[r2SCAN+rVV10] MnPtSb, slab model of the (110) surface, about 11 Å thick, with Re for the outermost Mn: density of states within about 0.2 eV of the Fermi level = 0.486 states/eV per atom, spin polarisation near the Fermi level = 38.53 %, largest spin moment on one atom = 4.221 μB
[DFT-PBEsol] Si3GeSn2 (space group Imm2, no. 44): formation energy = 0.12 eV/atom
[DFT-r2SCAN] CoNiGeSi (space group Pmm2, no. 25): lattice constant a = 2.984 Å, lattice constant b = 3.357 Å, lattice constant c = 4.747 Å, density = 7.626 g/cm³, mean distance to the nearest neighbour = 2.349 Å, shortest distance between two atoms = 2.330 Å
[PET-OMAD-S (machine-learned potential)] thallium (space group Im-3m, no. 229): volume = 28.5 Å³/atom [lab value: volume 29.25 Å³/atom (diffraction)]
[DFT-PBEsol] PtCuSn2, (10-10) film, about 11 Å thick, with Ge for the outermost Sn: density of states within about 0.2 eV of the Fermi level = 0.498 states/eV per atom
[DFT-PBE] alpha-molybdenum digermanide (0 1 0), 3.5 Å film: density of states within about 0.2 eV of the Fermi level = 0.695 states/eV per atom
[DFT (LDA)] α-magnesium chloride (space group R-3m, no. 166), atomically thin sheet, 1 layer: calculated band gap = 5.82 eV [lab value: bulk MgCl2 (R-3m): band gap 9.2 eV]
[DFT-PBEsol] thortveitite-type cadmium pyroarsenate (1 1 0), 10.9 Å film: calculated smallest direct gap = 2.189 eV